First-principles data

At the DFT-HSE06 level, monoclinic CuNbO3 (C2/m) (+1.5% (100) biaxial strain) shows a theoretical VBM–CBM gap of 2.37 eV. Experimentally, unstrained CuNbO3 (C2/m) has a band gap of 1.89 eV (powder, diffuse reflectance).
According to DSH, tetragonal AlCd2LiSe4 (I-4) (pressure: 2 GPa) has a theoretical VBM–CBM gap of 3.36 eV.
At the HISS level, trigonal Al3InN2P2 (P3m1) shows a theoretical VBM–CBM gap of 0.89 eV.
At the HSE03 level, antiperovskite Mn4N (Pm-3m) (at 12 GPa) shows a theoretical VBM–CBM gap of 0.00 eV.
At the DFT-HSE06 level, alpha-CW (-1.5% (11-20) biaxial strain) shows a theoretical VBM–CBM gap of 0.00 eV. Experiment gives unstrained CW (P-6m2) a band gap of 0 eV (a metal, no gap).
At the DFT-PBEsol level, RbCsPtC2 (P3m1) shows a theoretical VBM–CBM gap of 1.19 eV.
According to DFT-PBEsol, MgIr2Ga (P4/mmm) (-1.5% biaxial strain in the (100) plane) has a theoretical VBM–CBM gap of 0.00 eV.
According to r²SCANh, SnSi5 (I-4m2) (+3.6% uniaxial strain along [110], other dimensions held) has a theoretical VBM–CBM gap of 0.83 eV.
According to DFT (LDA), orthorhombic CaRh2Sn2 (Fmmm) has a theoretical VBM–CBM gap of 0.00 eV.
At the HISS+SOC level, K2ThSnS4 (P2/m) shows a theoretical VBM–CBM gap of 2.12 eV.
According to HISS, monoclinic Se6Sn2Zr (C2/m) has a theoretical VBM–CBM gap of 0.98 eV.
According to DFT-HSE06, rhombohedral Te4Ti3 (R-3m) has a theoretical VBM–CBM gap of 0.00 eV.
At the CAM-B3LYP level, Pb2HgSeS2 (C2/c) shows a theoretical VBM–CBM gap of 2.82 eV.
According to HISS, orthorhombic O8PbSiSn2 (Cmm2) has a theoretical VBM–CBM gap of 3.21 eV.
According to r²SCAN0, rhombohedral LiNO3 (R32) has a theoretical VBM–CBM gap of 6.06 eV.
According to SG4, monoclinic AgSbSe (C2/m) (with the lattice vectors of AgSbTe) has a theoretical VBM–CBM gap of 0.00 eV.
According to AM05, monoclinic CScY (P2/m) (uniaxial ε_[010] = +2.4%, ε⊥ = 0) has a theoretical VBM–CBM gap of 0.00 eV.
According to DFT-HSE06, NbNi6Al (P-6m2) has a theoretical VBM–CBM gap of 0.00 eV.
According to B3LYP, tetragonal Mg3O5Zn2 (I4/mmm) (+5.4% shear deformation between [001] and [100]) has a theoretical VBM–CBM gap of 4.39 eV.
According to DFT-r2SCAN, wurtzite BeSe (P63mc) ((11-20) biaxial strain, ε∥ = +3%, ε⊥ = 0) has a theoretical VBM–CBM gap of 3.64 eV. Experimentally, unstrained BeSe (F-43m) has a band gap of 4.2 eV.
According to B1WC, tetragonal LiNaO4SiSr (I-4) has a theoretical VBM–CBM gap of 6.12 eV.
At the DD-r²SCANH level, monoclinic La2NbO8Ta (Cm) shows a theoretical VBM–CBM gap of 5.19 eV.
At the CAM-B3LYP level, monoclinic Al2Li2SeTe3 (C2) shows a theoretical VBM–CBM gap of 5.91 eV.
At the DFT-HSE06 level, orthorhombic CN4Si2 (Aea2) shows a theoretical VBM–CBM gap of 5.77 eV.
According to OFR2, monoclinic S2Se2SnZr (Pm) (pressure: 6 GPa) has a theoretical VBM–CBM gap of 0.00 eV.
At the LDA (VWN) level, hexagonal BaCuZn (P-6m2) shows a theoretical VBM–CBM gap of 0.00 eV.
At the WC level, cubic LaRu (Pm-3m) shows a theoretical VBM–CBM gap of 0.00 eV.
According to TM, tetragonal Ag4CoNi (P4/mmm) (with the lattice vectors of CoNiCu4) has a theoretical VBM–CBM gap of 0.00 eV.
At the DFT-PBEsol level, rhombohedral Fe3Nb2Sn2 (R3m) shows a theoretical VBM–CBM gap of 0.46 eV.
According to DFT-HSE06, orthorhombic C2NV3 (Immm) (+0.5% (001) biaxial strain) has a theoretical VBM–CBM gap of 0.00 eV.
According to HLE16, Y3Se2SF3 (R32) has a theoretical VBM–CBM gap of 2.12 eV.
At the sX-LDA level, NiO (Fm-3m) (remark: not the ground state) shows a theoretical VBM–CBM gap of 4.48 eV. When it is measured, the band gap is 4.0 eV (NaCl type, approximate experimental value).